DFT results

trigonal RbAg3Te2 (P-3m1), +1.6% equibiaxial strain in (0001) by RS-DDH → calculated band gap 2.85 eV
tetragonal ordered BeS0.5Se0.5 (I-42d), uniaxial strain ∥ [100]: -0.8% by GGA-PBEsol → calculated band gap 2.56 eV
hexagonal YAl2 (P6/mmm) by BLYP → calculated band gap 0.00 eV; vs experimental value: YAl2 (Fd-3m): band gap 0 eV (a metal, no gap)
Ti2HgI3Br (Cm) by rVV10 (remark: doubtful: the gap is so narrow that the bands may be crossed or inverted) → calculated band gap 0.13 eV
trigonal Hf2ZrPbSe8 (P3m1) by HSE06+D3(BJ) → calculated band gap 0.43 eV
triclinic Lu3ScS8 (P1), in the unit cell of YLu3S8 by DSH → calculated band gap 3.17 eV
4H-Ag (P63/mmc), -2.4% uniaxial strain along [11-20] by WC → calculated band gap 0.00 eV; vs experimental value: unstrained Ag (Fm-3m): band gap 0 eV (a metal, no gap)
trigonal HfPtS4 (P-3m1), (0001)-plane biaxial strain: +2%, cell clamped out of plane by rVV10 → calculated band gap 0.74 eV